According to PET-OMat-S (machine-learned potential), CoNi$_2$Cu$_2$ (space group R-3m, rhombohedral) has a volume of 11 Å³ per atom.

According to SevenNet-0 (machine-learned potential), ordered Hf$_{0.5}$Zr$_{0.5}$O$_2$ (space group P2$_1$2$_1$2, orthorhombic) has an energy relative to the P4/nbm structure of -46.31 meV/atom.

Experiment gives BaSe (Fm-3m) at ambient pressure a band gap of 3.7 eV. At the GW (G0W0@LDA) level, barium selenide (space group P6$_3$/mmc, hexagonal) (at 0.5 GPa, starting from the wurtzite structure) shows a calculated band gap of 3.3 eV.

Experimentally, WO3 (yellow, P21/c) has a formation enthalpy of -840 kJ/mol (298 K). At the r²SCAN level, tetragonal tungsten(VI) oxide (space group P4/ncc, tetragonal) (remark: doubtful: it includes the strain energy of another functional's geometry) shows a formation energy of -2.3 eV per atom.

At the PBE level, cesium thallium trichloride (space group Pm-3m, cubic) shows a formation energy of -1.3 eV per atom.

Experiment gives MoN (P63mc) at ambient pressure a volume of 10.01 Å³/atom (diffraction). At the optB86b-vdW level, NiAs-type molybdenum mononitride (space group P6$_3$/mmc, hexagonal) (at 10 GPa) shows a volume of 10 Å³ per atom.

According to r²SCAN, Sc$_2$Ta$_2$Al$_3$ (space group P6/mmm, hexagonal) (+1% isotropic strain within the (0001) plane) has a density of states within about 0.2 eV of the Fermi level of 0.540 states/eV per atom.

At the PBEsol level, MgCd$_4$Se$_2$Te$_3$ (space group I-4m2, tetragonal) (+0.75% uniaxial strain parallel to [110]) shows a mean transverse strain of -0.315 %.

At the MACE-MPA-0+D3(BJ) (machine-learned potential) level, InGa2AlO6 (space group R3) (-1% biaxial strain in the (0001) plane) shows an energy relative to the unstrained cell of 2.721 meV/atom and a mean in-plane stress, positive in tension of -4.361 GPa.

At the PBE+D3(BJ) level, Sn$_7$ZnO$_8$ (space group Pmm2, orthorhombic) (-0.5% isotropic strain within the (001) plane) shows a mean electron effective mass of 0.36 electron masses.

In experiments on CdS (F-43m) at ambient pressure, the volume is 24.81 Å³/atom (diffraction). According to PBE, cubic cadmium sulphide (space group F-43m, cubic) (at 1 GPa) has a volume of 26 Å³ per atom.

At the PET-MAD-S 1.6+D3(BJ) (machine-learned potential) level, Ba$_2$ZrTiO$_6$ (space group Amm2, orthorhombic) (remark: without LO-TO splitting) shows a highest zone-center phonon frequency of 703 cm⁻¹.

At the PET-OMAD-S (machine-learned potential) level, SnSiGe2 (space group P3m1) (+3% biaxial strain in the (0001) plane) shows a volume of 26 Å³ per atom.

In the lab, NaF (Fm-3m) at ambient pressure shows a band gap of 11.5 eV (approximate). At the GW (G0W0@PBE) level, rock salt sodium fluoride (space group Fm-3m, cubic) (at 8 GPa) shows a calculated smallest direct gap of 11.71 eV.

Experiment gives Mg2Ni (P6222) a formation enthalpy of -51.9 kJ/mol, or -0.179 eV/atom. At the TPSS level, hexagonal Mg$_2$Ni (remark: doubtful: it includes the strain energy of another functional's geometry) shows a formation energy of -0.1 eV per atom.

According to r²SCAN, BaMg$_2$Sb$_2$ (space group P-3m1, trigonal) has a formation energy of -0.9 eV per atom.